Computed values

DFT-PBE run on VTaO4 (Cmmm) finished: magnetic moment = 0.33 μB/atom
DFT-PBEsol run on FeCo (P4/nmm) finished: magnetic moment = 1.98 μB/atom [lab value: FeCo (Pm-3m): saturation moment per atom = 2.5 μB (0 K)]
optB88-vdW run on MoVTi2S8 (P3m1) finished: magnetic moment = 0.06 μB/atom
LDA (VWN) run on NiCo (Pm-3m) finished: magnetic moment = 1.11 μB/atom [lab value: NiCo (alloy, Fm-3m): saturation moment per atom = 1.235 μB (magnetic induction)]